1. Ti2PbSrO6 in Pmm2, under biaxial strain of +2.4% in the (100) plane: DFT-PBEsol average volume per atom 12.5 Å³ per atom
2. ScN in P63/mmc, +1.5% biaxial strain in the (0001) plane, other dimensions held: PBE0 calculated lowest direct band-gap energy E_dir 3.000 eV [experiment: unstrained ScN (rock-salt, Fm-3m): smallest direct gap 2.1 eV]
3. ScSbTe3, isolated sheet: PET-OMat-S+D3(BJ) (machine-learned potential) average two-dimensional elastic modulus E2D 54.56 N/m
4. aluminum antimonate (AlSbO4) in P3221: rSCAN ΔEf -2.13 eV/atom
5. Si2GeSn in Pmma, -0.8% uniaxial strain along [100]: DFT (LDA) electronic density of states near the Fermi level (within about 0.2 eV) 0.135 states/eV per atom, strain energy Es 0.570 meV atom⁻¹, uniaxial stress σ (positive in tension) -0.721 GPa
6. LaSi2NbO8 in I-4m2, under biaxial strain of +2.4% in the (100) plane: CHGNet 0.3.0+D3(BJ) (machine-learned potential) average volume per atom 12.4 Å³ per atom
7. Cd6S2Se3Te in P31m, ε_[0001] = -1.2%, uniaxial: DFT-PBEsol average volume per atom 27.8 Å³ per atom
8. PdPtCo2Si2 in P-4m2, uniaxial [001] strain of +4.5%, laterally clamped: WC calculated band-gap energy 0.00 eV
9. Ag2SeBr6 in Fm-3m: SCAN (remark: doubtful: it includes the strain energy of another functional's geometry) ΔEf -0.15 eV/atom
10. Sn2HfGeO8 in Pm: SevenNet-l3i5 (machine-learned potential) bulk modulus 153 GPa
11. Pt3Zn3Sn2 in Pm, +1.2% shear strain between [010] and [100]: DFT-PBEsol average nearest-neighbor distance 2.622 Å, shortest Pt–neighbor distance in the first coordination shell 2.545 Å, largest Pt–ligand distance in the first coordination shell 3.224 Å
12. Mn2CuAgAs2 in Pmm2: DFT-PBEsol average volume per atom 14.9 Å³ per atom
13. Bi2SrO6 in P-31m: DFT-PBEsol average volume per atom 15.9 Å³ per atom [experiment: volume 15.77 Å³/atom (diffraction)]
14. MgZnSn2O6 in R3: r2SCAN+D3(BJ) (remark: doubtful: it includes the strain energy of another functional's geometry) ΔEf -2.06 eV/atom
15. hexagonal cesium manganese fluoride in P63/mmc: PBE+U calculated E_CBM − E_VBM over the mesh k-points only (may exceed the true Eg, taken as 0 if below 0.1 eV) 4.39 eV
16. ordered W0.5Mo0.5Te2 in P21/m, under biaxial strain of -1.2% in the (001) plane: rVV10 (remark: doubtful) strain energy Es 2.909 meV atom⁻¹
17. sulvanite-type copper tantalum telluride: DFT-PBE minimum optical phonon frequency ω_min at the Γ point (imaginary modes negative) 62.84 cm⁻¹, orientationally averaged electronic relative permittivity εr,∞ 8.927, isotropically averaged refractive index n(λ → ∞) 2.988, birefringence (ne − no) 0.000
18. AlInSc2N4 in R3m, under biaxial strain of +1.5% in the (0001) plane: DFT-PBEsol hole effective mass (harmonic mean over directions) 0.609 m0, strain energy Es 7.009 meV atom⁻¹, ⟨σ∥⟩ (tension positive) 6.968 GPa
19. tin (Sn) in P43212: DFT-PBE (remark: doubtful) E − E(P63/mmc) 54.47 meV atom⁻¹
20. Sb2STe2, sheet: DFT-PBE hole effective mass (harmonic mean over directions) 0.337 m0
21. ordered Ge0.5Si0.5O2 in Cmmm, using the SnSiO4 cell parameters: MACE-MPA-0 (machine-learned potential) (remark: without LO-TO splitting) highest Γ-point phonon frequency 721 cm⁻¹
22. strontium oxide (SrO) in P63/mmc, input structure: wurtzite (B4): rigid-ion Morse (force field) E − E(P63/mmc) 63.13 meV atom⁻¹
23. CdPbCs2Cl6 in P4/mmm, +1% biaxial strain in (001), no Poisson relaxation: DFT-PBEsol hole effective mass (harmonic mean over directions) 0.259 m0, strain energy Es 1.062 meV atom⁻¹, ⟨σ∥⟩ (tension positive) 0.654 GPa
24. CoPSe3 in R-3: r2SCAN+rVV10 ΔEf -0.19 eV/atom
25. CoMnBe2 in Fm-3m: DFT (LDA) average volume per atom 8.7 Å³ per atom
26. Al5ScN6 in R3, under biaxial strain of +3% in the (11-20) plane: DFT-PBEsol calculated band-gap energy 3.73 eV
27. Ca2KCsAs2 in Pmmm: DFT-PBEsol electronic density of states near the Fermi level (within about 0.2 eV) 0.315 states/eV per atom
28. Ni6Gd3Si2 in Im-3m: PBE+U net magnetic moment μ 1.94 μB/atom
29. ordered W0.75Mo0.25O3 in I4mm, at 4 gigapascals: DFT-PBEsol (remark: doubtful) hole effective mass (harmonic mean over directions) 1.630 m0
30. Pb3SeTe2 in P-3m1, at 2 GPa: HSE06@PBE calculated band-gap energy 0.86 eV
31. arsenopyrite iron arsenic sulfide: r2SCAN+rVV10 average volume per atom 14.1 Å³ per atom [experiment: volume 14.62 Å³/atom (diffraction)]
32. MoTaSeSTe2 in P3m1: DFT-r2SCAN (remark: doubtful: it includes the strain energy of another functional's geometry) ΔEf -0.60 eV/atom